C20H16N2O8 (P-1): calculated and measured properties

Volume: calculated: r2SCAN+rVV10 9.37 Å³/atom | measured: 10.12 Å³/atom (295 K, diffraction)